Q: What does rigid-ion Morse (force field) give for the calcium oxide CaO (ε_[110] = +1.2%, uniaxial)?
A: The strain energy E_s is 0.843 meV per atom and the axial stress under uniaxial loading (tensile positive) is 1.654 GPa.

Task: estimate the DFT-r2SCAN result for Ni2CuSn (space group Fm-3m).
Answer: formation energy from the elements -0.1 eV per atom

Q: What does DFT-HSE06 give for the cobalt titanium germanide Co2Ti3Ge4 (space group C2/m)?
A: The formation energy from the elements is -0.4 eV per atom.

Q: What does DFT-HSE06 give for the magnesium tin cadmium sulfide Mg2SnCdS4 (space group C2/m) (with the lattice vectors of Mg2SnCdSe4)?
A: The calculated band gap is 1.6 eV.

Q: What does DFT-r2SCAN give for Pd6CoPtNi4 intermetallic (space group Amm2)?
A: The density of electronic states g(E) within roughly 0.4 eV on either side of the Fermi level is 1.010 states/eV per atom, the DOS spin polarization near E_F is -64.04 % and the highest spin moment of any atom is 2.281 Bohr magnetons.

Q: What does DFT (LDA) give for the scandium nickel antimonide ScNi2Sb (space group Fm-3m)?
A: The formation energy from the elements is -0.6 eV per atom.

Task: estimate the DD-r2SCANH+SOC result for C5H4F2OS2 (space group C2/c).
Answer: calculated band gap 6.3 eV

Q: What does PET-OMAD-S (machine-learned potential) give for TiRuAl intermetallic (space group Amm2) (ε_[001] = +3%, uniaxial)?
A: The strain energy E_s is 7.830 meV per atom and the axial stress under uniaxial loading (tensile positive) is 5.539 GPa.

Task: estimate the PET-MAD-S 1.6+D3(BJ) (machine-learned potential) result for the zinc gallium fluoride ZnGaF5 (space group Immm).
Answer: lowest zone-center optical phonon frequency (negative if imaginary) -36.05 cm⁻¹

Task: estimate the DFT (LDA) result for the barium bismuth oxide BaBiO3 (space group Pm-3m).
Answer: spectral reflectance at 589 nm 8.953 %, refractive index at a wavelength of 589 nm 1.801, imaginary part of the refractive index at 589 nm 0.259, refractive index at a wavelength of 193 nm 2.224 and imaginary part of the refractive index at 193 nm 1.450

Task: estimate the DFT-PBEsol result for MgIn2SiN4 (space group I-42m) ((001) in-plane biaxial strain of +1.6%).
Answer: atomic volume 13 Å^3/atom

Q: What does r2SCAN+D3(BJ) give for C3H12GaN (space group R3m) (under 6 GPa pressure)?
A: The atomic volume is 7 Å^3/atom.
As measured, C3H12GaN (R3m) at ambient pressure has a volume of 9.78 Å³/atom (150 K, diffraction).

Task: estimate the MACE-MPA-0 (machine-learned potential) result for Pd3PtCu4 (space group Im-3m).
Answer: atomic volume 14 Å^3/atom

Task: estimate the LDA+U result for Sr2NiTeO6 (space group I4/m) (remark: not the ground state).
Answer: highest spin moment of any atom 1.786 Bohr magnetons

Task: estimate the PET-OMAD-S (machine-learned potential) result for the tungsten silicide W3Si4 (space group I4/mmm).
Answer: bulk elastic modulus 224 GPa

Task: estimate the DFT-HSE06 result for the iron nitride Fe4N3 (space group I4/mmm) (ferromagnetic (110) planes stacked antiferromagnetically) (remark: doubtful: the run may have ended in a false, metastable or unconverged electronic or spin state).
Answer: magnetic moment per atom 0.2 μB per atom

Q: What does WC give for layered LiCrO2 (space group R-3m) (remark: not the ground state; doubtful)?
A: The direction-averaged hole mass m_h (harmonic mean) is 3.596 mₑ.

Q: What does vdW-DF-C09 give for the tantalum selenide TaSe2 (space group R3m) (under 6 GPa pressure)?
A: The density of electronic states g(E) within roughly 0.2 eV on either side of the Fermi level is 0.781 states/eV per atom, the avg. Fermi velocity v_F is 2.922 10⁵ m/s, the VRH shear modulus G is 49.18 GPa, the Hill Young's modulus E_H is 125.7 GPa, the elastic constant C11 is 199.8 GPa and the elastic constant C12 is 67.56 GPa.

Task: estimate the DFT-r2SCAN result for CoFe intermetallic (space group Pnma).
Answer: formation energy from the elements 0.0 eV per atom

Task: estimate the mBEEF result for BeCdZnSe3 (space group Imm2) (-3.6% uniaxial strain along [010], other dimensions held).
Answer: strain energy E_s 11.36 meV per atom and axial stress under uniaxial loading (tensile positive) -4.447 GPa

Task: estimate the DFT-PBEsol result for Au2NiSn intermetallic (space group P4/mmm).
Answer: density of electronic states g(E) within roughly 0.2 eV on either side of the Fermi level 0.646 states/eV per atom, avg. Fermi velocity v_F 5.107 10⁵ m/s, VRH shear modulus G 24.21 GPa, Hill Young's modulus E_H 68.90 GPa, elastic constant C11 178.5 GPa and elastic constant C12 141.5 GPa

Task: estimate the DFT-HSE06 result for the niobium cobalt silicide NbCo3Si4 (space group R3).
Answer: formation energy from the elements -0.1 eV per atom

Q: What does DFT (LDA) give for the chromium niobium oxide CrNbO3 (space group R-3c) (remark: doubtful: it includes the strain energy of another functional's geometry)?
A: The formation energy from the elements is -2.1 eV per atom.

Q: What does SevenNet-0 (machine-learned potential) give for ordered Sc0.6In0.4N (space group Immm)?
A: The lowest zone-center optical phonon frequency (negative if imaginary) is 110.8 cm⁻¹.